We ran GFN1-xTB (tight binding) on ordered Ga₀.₇₅Al₀.₂₅P₀.₂₅As₀.₇₅ [#25] (-1.5% [100] uniaxial strain) and found that its atomic volume is 22.9 Å³/atom.
We ran DFT-LDA on Pt₃NbS₈ [#164] (under biaxial strain of +1.2% in the (0001) plane) and found that its mean density of states in a window of roughly ±0.4 eV centred on EF is 0.232 states/eV per atom.
When AlB2 [P6/mmm] (+2% uniaxial strain along [11-20]) is calculated with SevenNet-0 (machine-learned potential), the atomic volume is 8.6 Å³/atom.
When CoAsO₄ [#12] is calculated with evGW0@PBEsol, the calculated bandgap energy is 3.07 eV.
We ran WC on MnPt6In [P4/mmm] (+3.6% shear strain between [110] and [001]) and found that its mean density of states in a window of roughly ±0.2 eV centred on EF is 0.789 states/eV per atom, its spin polarization near the Fermi level is 14.16 % and its largest on-site spin moment is 3.598 μB.
When Hf₂GaRbO₆ [#123] (under 5 GPa pressure) is calculated with PET-MAD-S 1.6 (machine-learned potential), the atomic volume is 14.1 Å³/atom.
When Ba₅As₂OTe [#123] is calculated with LAK, the heat of formation is -1.71 eV atom⁻¹.
We ran PET-OMat-S (machine-learned potential) on Pb3HgTe4 [P1] (P1 order with 46% unlike pairs) and found that its incompressibility is 22 GPa.
When MnBeTe₂ [#122] is calculated with RS-DDH, the calculated lowest direct bandgap is 2.805 eV, the largest on-site spin moment is 4.399 μB and the median energy of optical transitions is 5.787 eV.
When Sn₂Fe₅Si [#65] is calculated with PET-OMat-S (machine-learned potential) (remark: not the ground state), the atomic volume is 13.4 Å³/atom.
When Cu₄AuU [#216] is calculated with HSE06 hybrid DFT (remark: not the ground state), the mean density of states in a window of roughly ±0.2 eV centred on EF is 1.097 states/eV per atom and the spin polarization near the Fermi level is 61.26 %.
When Cd₂NiC₁₀N₄O₈H₁₄Cl₄ [#2] is calculated with r2SCAN meta-GGA, the incompressibility is 20 GPa.
We ran HSE06 hybrid DFT on YScTi2V2Ir4 [C222] (-3% biaxial strain in the (001) plane) and found that its calculated bandgap energy is 0.00 eV.
When L12 Ru₃Nb [#221] (-1.2% [110] uniaxial strain) is calculated with r2SCAN meta-GGA, the mean density of states in a window of roughly ±0.2 eV centred on EF is 1.066 states/eV per atom, the average Fermi velocity is 5.004 10⁵ m/s and the σ_uniaxial (tensile > 0) is -4.261 GPa.
We ran SevenNet-0 (machine-learned potential) on Pd₃PtFe₄ [#12] and found that its VRH shear modulus G is 51.92 GPa, its polycrystalline Young's modulus (Hill) is 136.3 GPa, its Poisson's ratio from the Hill-averaged bulk and shear moduli is 0.313, its longitudinal sound speed in the polycrystalline material is 4.149 km s⁻¹, its transverse elastic wave velocity in the polycrystal is 2.165 km s⁻¹ and its Debye temperature from elastic wave velocities is 300.5 K.
When 1T-HfSe2 [P-3m1] is calculated with HSE06+D3, the calculated lowest direct bandgap is 2.235 eV and the harmonic mean of the directional hole effective masses is 0.262 m_0. In experiments on HfSe2 (P-3m1), the smallest direct gap is 2.02 eV (1T, reflectivity).
We ran DFT-LDA on Al₄Fe₃Mn [#123] and found that its atomic volume is 11.4 Å³/atom.
We ran HSE06 hybrid DFT on ordered Si₀.₅Ge₀.₅ [#187] and found that its calculated bandgap energy is 0.95 eV. Experimentally, Si0.5Ge0.5 (alloy, amorphous) has an optical gap of 1.43 eV (film, hydrogenated a-Si,Ge:H, about 50 at.% Ge, magnetron sputtered, Tauc plot).
When Sn₃Ta₂S₂Se₈ [#156] is calculated with DFT-LDA (remark: doubtful: it includes the strain energy of another functional's geometry), the heat of formation is -0.52 eV atom⁻¹.
When ordered Mg₀.₅Cd₀.₅S₀.₅Se₀.₅ [#160] is calculated with SevenNet-0 (machine-learned potential), the atomic volume is 26.5 Å³/atom.
We ran PET-OMAD-S+D3(BJ) (machine-learned potential) on AgCN [R3m] (-0.5% biaxial strain in the (11-20) plane) (remark: doubtful: it relaxed to a cell whose proportions differ from the given one's by over 8%) and found that its atomic volume is 15.9 Å³/atom.
When Al₄Au₃Co [#164] is calculated with PET-OMat-S (machine-learned potential), the VRH shear modulus G is 24.06 GPa, the polycrystalline Young's modulus (Hill) is 67.11 GPa, the C11 is 118.4 GPa, the C12 is 103.7 GPa, the C13 is 75.47 GPa and the C33 is 228.2 GPa.
We ran SCAN+rVV10 on ScPTe [#129] and found that its heat of formation is -1.05 eV atom⁻¹.
When RuTiBa₄O₈ [#65] (uniaxial ε_[010] = -1.5%, ε⊥ = 0) is calculated with DFT-LDA, the net magnetic moment μ is 0.14 μ_B/atom.